ZrTiSi2O8 (I-4m2) by HSE06 => calculated E_gap 4.27 eV
ordered Ba0.2Ca0.8Te (110) (C2/m, No. 12), 8.6 Å film by HSE12s => calculated E_gap 2.34 eV
ZnAlPS (11-20) (R3m, No. 160), 13.4 Å film by HSE06 => calculated E_gap 2.61 eV
ZrSnSSe3 (P1, No. 1) by LDA => calculated E_gap 0.00 eV
Fe8Al2Si (001) (C2/m, No. 12), 5.3 Å film by r2SCAN => calculated E_gap 0.00 eV
Fr2AgAuCl6 (I4/mmm, No. 139) by HSE06 => calculated E_gap 1.92 eV
Cu6Zn5Ge (001) (P2/m, No. 10), 12.7 Å film by vdW-DF3-opt1 => calculated E_gap 0.00 eV
TiPt2Zn2 (C2/m), (100) surface, 9.2 Å film by HSE06 => calculated E_gap 0.00 eV
α-tellurium dioxide (101) (P41212, No. 92), 12.2 Å film by HSE06 => calculated E_gap 3.69 eV; vs measured: bulk TeO2 (P41212): band gap 3.58 eV (powder, 295 K, diffuse reflectance)
ordered YTe0.5Se0.5 (P63/mmc, No. 194) by optPBE-vdW => calculated E_gap 0.00 eV
BaVS3 (barium vanadium sulfide), film with its surfaces parallel to the (110) planes, about 11 Å thick, with O for the outermost S by SOGGA => calculated E_gap 0.00 eV
TaWCo4 (P63mc, No. 186) by HSE06 => calculated E_gap 0.00 eV